Simulation summary

formula & space group & system & lab value & theory & volume [Å^3/atom] \\
\hline
Al2Se2Te & I41md & at 4 GPa & - & OFR2 & 24.9 \\
chalcopyrite P2SiZn & I-42d & under 5 GPa & - & PBEsol & 17.8 \\
AsGa2InP2 & I-4m2 & - & - & MS-B86bl & 23.3 \\
perovskite GeO3Sr & - & under 10 GPa & GeO3Sr (C2/c) at ambient pressure: volume 15.91 Å³/atom (293 K, diffraction) & HSE06 & 10.5 \\
1T-NbSe2 & - & - & NbSe2 (P-6m2): volume 21.56 Å³/atom (diffraction) & LDA & 20.2 \\
half-Heusler GeIrTa & - & under biaxial strain of -1% in the (110) plane & - & r²SCAN & 17.7 \\
Bi4CdPb2Zn & I-4 & - & - & HSE06 & 37.9 \\
Re2As3P5 & P1 & - & - & HSE06 & 17.0 \\